Computed values

## PtCu4 [R-3m]
DFT (PBEsol) results
V/N: 12.3 Å³/atom

## monoclinic As3Sb [Pm], -0.8% uniaxial strain along [001]
DFT (PBEsol) results
V/N: 23.1 Å³/atom

## trigonal AlB2N2P [P3m1]
rev-vdW-DF2 results
V/N: 9.2 Å³/atom

## orthorhombic Ga3Al3P5As [Pmm2]
PET-MAD-S 1.6 (machine-learned potential) results
V/N: 20.8 Å³/atom

## 2H-SiC
revPBE results
V/N: 10.7 Å³/atom
observed: volume = 10.34 Å³/atom (diffraction)

## CsGaO2 [Fd-3m], at 10 GPa
PET-MAD-S 1.6 (machine-learned potential) results
V/N: 17.0 Å³/atom

## NbWO4 [Cmmm], at 2 GPa
DFT (PBE) results
V/N: 11.6 Å³/atom

## body-centered tetragonal In, -1.5% biaxial strain in the (001) plane
PET-OMAD-S (machine-learned potential) results
V/N: 25.5 Å³/atom
observed: unstrained In (I4/mmm): volume = 26.02 Å³/atom (diffraction)

## ZnIn2S4 [P63mc]
PBE+D3(BJ) results
V/N: 22.7 Å³/atom
observed: volume = 22.63 Å³/atom (diffraction)

## vacancy-ordered double perovskite Cs2PdI6, -2% uniaxial strain along [110]
DFT (PBEsol) results
V/N: 38.5 Å³/atom

## monoclinic MgZnO2 [C2/m]
DFT (r2SCAN) results
V/N: 9.5 Å³/atom

## Sc4InB2N7 [Cm]
DFT (PBE) results
V/N: 11.8 Å³/atom